Calculated properties

DFT (PBEsol) predicts that Ga3AlP2Sb2 (space group R3m) (-2.4% uniaxial strain along [11-20]) has a volume of 24.0 Å³/atom. DFT (PBEsol) gives HfTa3Nb2C3 (space group P3m1) a volume of 14.0 Å³/atom. PET-OMat-S (machine-learned potential) predicts that Y₃N₂ (space group No. 12) has a volume of 18.4 Å³/atom. DFT-LDA predicts that NaZr2BiTe2 (space group R-3m) has a volume of 26.5 Å³/atom. DFT (PBEsol) gives Al₄CuAg (space group No. 166) a volume of 17.0 Å³/atom. r2SCAN meta-GGA gives Zn₂MgO₃ (space group No. 156) (at p = 15 GPa) a volume of 10.9 Å³/atom. r2SCAN+D3(BJ) predicts that MgCdHgSeTe2 (space group P1) has a volume of 31.8 Å³/atom. MS-B86bl predicts that W₂TaNbSi₂ (space group No. 42) has a volume of 15.2 Å³/atom. MS-B86bl predicts that MgHg5S2Te4 (space group P3m1) (at 6 GPa) has a volume of 28.7 Å³/atom. PET-OMAD-S+D3(BJ) (machine-learned potential) gives CdGaAsS (space group R3m) (+2% biaxial strain in the (0001) plane) a volume of 23.5 Å³/atom. r2SCAN+rVV10 gives Pb3SiO8 (space group Immm) a volume of 12.2 Å³/atom. SOGGA11 predicts that Cu₂CdMg₃ (space group No. 123) has a volume of 18.5 Å³/atom. PET-OMat-S (machine-learned potential) gives Ba2Mg2Al (space group C2/m) a volume of 35.8 Å³/atom. PET-OMat-S (machine-learned potential) predicts that CrW₅ (space group No. 123) has a volume of 15.5 Å³/atom. MS-B86bl predicts that CsNaSeO₄ (space group No. 82) has a volume of 25.1 Å³/atom. Experimentally, unstrained Ga3Nb (I4/mmm) has a volume of 15.65 Å³/atom (293 K, diffraction). HSE06 hybrid DFT predicts that Ga₃Nb (space group No. 139) (-0.8% strain applied along the [001] axis) has a volume of 15.6 Å³/atom.